Computed values

Compound	Space group	Case	Theory	Remark	Result	experimental value
Zr3TaSe6	P6322	-	DFT-PBE	-	net magnetization 0.0 μB/atom	-
Cs2LiAuCl6	I4/mmm, No. 139	-	DFT-HSE06	-	calculated smallest direct gap 2.50 eV	-
Eu3In2P4	Pnnm, No. 58	-	r2SCAN+rVV10	-	cell volume per atom 25 Å³ per atom	volume 25.59 Å³/atom (90 K, diffraction)
RbLiSe	P4/nmm, No. 129	-	AFQMC on cohesion (against r2SCAN+rVV10)	-	change in cohesive energy on going from DFT to auxiliary-field QMC -0.02 eV atom⁻¹	-
KMn2H5	I222, No. 23	-	DFT-r2SCAN	-	cell volume per atom 14 Å³ per atom	-
Cs2TeO3	P321	-	DFT-HSE06	-	calculated smallest direct gap 4.91 eV; calculated E_g (with SOC) 4.75 eV; calculated density 4.48 g/cm3; decomposition energy (negative if stable) -106 meV per atom	-
LiVF4	I41md, No. 109	-	r2SCAN+rVV10	-	site magnetic moment (max.) 1.51 Bohr magnetons; μ_0M 0.37 T; lowest energy among non-FM spin configurations, referenced to FM 7 meV per magnetic atom	-
Mo2SiS	Imm2, No. 44	spin-unpolarized	DFT-PBE	-	G 116 GPa; elastic modulus (E) 291 GPa	-
NaBaScP2	I-4m2	-	HSEsol	-	cell volume per atom 25 Å³ per atom	-
epsilon-FeO(OH)	Pmn21, No. 31	-	r2SCAN+rVV10	-	site magnetic moment (max.) 3.76 Bohr magnetons; μ_0M 0.00 T; lowest energy among non-FM spin configurations, referenced to FM -293 meV per magnetic atom	FeO(OH) (Pnma): ordered moment 4.45 μB (for Fe, at 15 K, by neutron diffraction, on a powder); FeO(OH) (α, goethite, Pnma): saturation magnetisation 0.0025 T (298 K, approximate, weak ferromagnetism of antiferromagnet)
CaBeSi	P63/mmc, No. 194	-	DFT-r2SCAN	-	calculated density 2.25 g/cm3; crystal binding energy relative to isolated atoms 3.91 eV atom⁻¹; DOS at the Fermi level 0.211 per eV per atom	-
IrVF6	R-3, No. 148	-	r2SCAN+U	the magnetic order is undecided	net magnetization 0.0 μB/atom	-